AgCoMn2Se4 (I-4) was studied in r²SCAN, where its calculated bandgap equals 0.00 eV. Within HSE06, AlCuRb2P2 (P4_2/m) is found to have a calculated bandgap of 2.24 eV. PdBiO2Br (I4mm) was studied in HSE06, where its calculated bandgap equals 1.73 eV. Within HSE06, TaTiTeI7 (P2) is found to have a calculated bandgap of 0.47 eV. Within HSE06, VO(OH)2 (vanadyl hydroxide) (Imm2) is found to have a calculated bandgap of 3.34 eV. ZnPbCs2F6 (Fm-3m) was studied in HSE06, where its calculated bandgap equals 5.75 eV. SOCl2 (thionyl chloride) (P-1) was studied in r2SCAN+rVV10, where its calculated bandgap equals 3.58 eV. VMnSe2 (P4/mmm) was studied in HSE06, where its calculated bandgap equals 2.40 eV. Pb2CaTeO6 (P2_1/c) was studied in DD-r2SCANH with spin-orbit coupling, where its calculated bandgap equals 4.50 eV. KLiMoO4 (lithium potassium molybdate) (P2_13) was studied in an optimally tuned hybrid with spin-orbit coupling, where its calculated bandgap equals 7.85 eV. Within HSE06, Cr2Y2O7 (I4_1/a) is found to have a calculated bandgap of 2.02 eV. Within HSE06, KAgBa3Te3 (P4/mmm) is found to have a calculated bandgap of 1.94 eV. Rb2CsI3 (Immm) was studied in HSEsol, where its calculated bandgap equals 4.79 eV. AgBI4 (I222) was studied in HSE06, where its calculated bandgap equals 3.16 eV. MnCr2NbO8 (Imm2) was studied in r2SCAN+U, where its calculated bandgap equals 0.00 eV. L12 LaPb3 (Pm-3m) was studied in BEEF-vdW, where its calculated bandgap equals 0.00 eV. In experiments on LaPb3 (Pm-3m), the band gap is 0 eV (a metal, no gap). Within PBE, SnPdDy (P-62m) (remark: 4f levels left out) is found to have a calculated bandgap of 0.00 eV. PtAgRb2Br6 (I4/mmm) was studied in HSEsol, where its calculated bandgap equals 0.00 eV. AuSi2P3 (Imm2) was studied in HSE06, where its calculated bandgap equals 0.00 eV. Within G0W0 with spin-orbit coupling, CaBiO2I (P21/m) is found to have a calculated bandgap of 4.23 eV. Within r2SCAN+rVV10, Rh4Mn2TiSb3 (Imm2) is found to have a calculated bandgap of 0.00 eV. Within HSE06, InTl2Rb2 (I4/mmm) is found to have a calculated bandgap of 0.00 eV. PbCo2Y (Pmma) was studied in r²SCAN, where its calculated bandgap equals 0.00 eV. beta-magnesium pyrophosphate (C2/m) was studied in HSE06, where its calculated bandgap equals 7.49 eV.